HSE06@PBE run on GaSe, nanosheet finished: computed max. energy gap near EF = 2.800 eV, computed energy gap between occupied and unoccupied states = 2.800 eV
r2SCAN+rVV10 run on Sc3Y2N5 (space group C2/m, No. 12), substitutional Zr impurity at the Sc site (site 1 of 2), 1 in 9 finished: computed max. energy gap near EF = 0.372 eV, computed energy gap between occupied and unoccupied states = 0.000 eV
HSE03 run on MoSSe (space group Cm, No. 8) finished: computed max. energy gap near EF = 1.039 eV, computed energy gap between occupied and unoccupied states = 1.039 eV [expt.: MoSSe (Janus 1H monolayer, P3m1): optical gap = 1.75 eV (monolayer, 77 K, photoluminescence)]
r2SCANh run on Sn3TiO8 (space group C222, No. 21), neutral F interstitial, 36-atom cell (remark: doubtful) finished: computed max. energy gap near EF = 2.509 eV
PBE0 run on tetragonal scheelite VBiO4 (space group I41/a, No. 88), substitutional Cl impurity at the O site, 6.25% Cl (remark: doubtful) finished: computed max. energy gap near EF = 3.305 eV
HSE run on ZnI2, substitutional Se impurity at the I site in a sheet, 1 in 24 finished: computed max. energy gap near EF = 2.205 eV, computed energy gap between occupied and unoccupied states = 1.644 eV, total magnetic moment per cell = 1 μB, maximum local spin moment = 0.502 μB
HSE06@PBE run on Ge3Si (space group P3m1, No. 156) finished: computed max. energy gap near EF = 0.792 eV, computed energy gap between occupied and unoccupied states = 0.792 eV
PBE0@PBE run on GaAlN2 (space group P3m1), B substituting for Ga, 1 in 9 finished: computed max. energy gap near EF = 4.731 eV, computed energy gap between occupied and unoccupied states = 4.731 eV
PW91 run on Ga4P3As (space group P-4m2, No. 115), neutral native P interstitial, 32-atom cell finished: computed max. energy gap near EF = 0.546 eV, computed energy gap between occupied and unoccupied states = 0.000 eV [expt.: GaP0.75As0.25 (alloy, F-43m): band gap = 2.12 eV (300 K, indirect, single-crystal epitaxial film, optical measurement)]
PBE+D3(BJ) run on W4S7Se (space group Pm, No. 6), substitutional P impurity at the S site (site 2 of 7), 7.14% P finished: computed max. energy gap near EF = 0.612 eV, computed energy gap between occupied and unoccupied states = 0.000 eV
HSE03 run on wurtzite CdTe (space group P63mc, No. 186), neutral Cd monovacancy, 36-atom cell finished: computed max. energy gap near EF = 1.276 eV, computed energy gap between occupied and unoccupied states = 0.000 eV, total magnetic moment per cell = 2 μB, maximum local spin moment = 0.161 μB [expt.: CdTe (P63mc): band gap = 1.47 eV (film, UV-Vis absorption)]
GGA-PBE run on Pb3S2Se (space group I4/mmm, No. 139), neutral Cu interstitial, 30-atom cell finished: computed max. energy gap near EF = 0.380 eV, computed energy gap between occupied and unoccupied states = 0.000 eV
PBE+D3(BJ) run on Ga3PAs2 (space group Cm, No. 8), substitutional Ge impurity at the As site (site 1 of 4), 1 in 8 finished: computed max. energy gap near EF = 0.520 eV, computed energy gap between occupied and unoccupied states = 0.000 eV
HSE06@PBE run on WSeTe (space group P-6m2, No. 187) finished: computed max. energy gap near EF = 1.005 eV, computed energy gap between occupied and unoccupied states = 1.005 eV
GGA-PBEsol run on pre-perovskite TiPbO3, substitutional Bi impurity at the Pb site, 1 in 8 finished: computed max. energy gap near EF = 2.146 eV, computed energy gap between occupied and unoccupied states = 0.000 eV
GGA-PBEsol run on ZnMgCd2S3Te (space group Pm, No. 6) finished: computed max. energy gap near EF = 1.125 eV, computed energy gap between occupied and unoccupied states = 1.125 eV
HSE06+D3(BJ) run on ZnMgO2 (space group C2/m, No. 12), neutral Mg monovacancy, 48-atom cell finished: computed max. energy gap near EF = 3.670 eV, computed energy gap between occupied and unoccupied states = 0.000 eV, maximum local spin moment = 0.235 μB [expt.: ZnMgO2 (alloy, P63mc): band gap = 4.5 eV (film)]
HSE06@PBE run on monoclinic KO3Cl, substitutional Se impurity at the Cl site, 1 in 8 finished: computed max. energy gap near EF = 4.852 eV, computed energy gap between occupied and unoccupied states = 2.219 eV, total magnetic moment per cell = 1 μB, maximum local spin moment = 0.146 μB [expt.: undoped KO3Cl (P21/m): band gap = 8.0 eV (reflection and photoemission yield spectra)]
GGA-PBE run on PdBaF4 (space group I4/mcm, No. 140), neutral Ba monovacancy, 24-atom cell finished: computed max. energy gap near EF = 1.507 eV, computed energy gap between occupied and unoccupied states = 0.000 eV
PBEsol0 run on Zn3Mg3S5Se (space group P3m1, No. 156), substitutional Ga impurity at the Zn site (site 1 of 3), 1 in 12 finished: computed max. energy gap near EF = 1.903 eV, computed energy gap between occupied and unoccupied states = 0.000 eV
HSE06@PBE run on Zn2Cd2S3Se (space group Pm, No. 6), neutral S monovacancy (site 3 of 3), 32-atom cell finished: computed max. energy gap near EF = 2.613 eV, computed energy gap between occupied and unoccupied states = 2.613 eV
HSE03 run on Te11Se (space group P1, No. 1), neutral antisite Se on the Te sublattice (site 1 of 6), 36-atom cell finished: computed max. energy gap near EF = 0.802 eV, computed energy gap between occupied and unoccupied states = 0.802 eV
GGA-PBE run on Al5GeH18 (space group Cm), middle pair finished: computed max. energy gap near EF = 1.119 eV, computed energy gap between occupied and unoccupied states = 1.119 eV
PBE+D3(BJ) run on Sn3S5Se (space group P3m1, No. 156), substitutional Cl impurity at the S site (site 5 of 5), 1 in 20 finished: computed max. energy gap near EF = 0.539 eV, computed energy gap between occupied and unoccupied states = 0.000 eV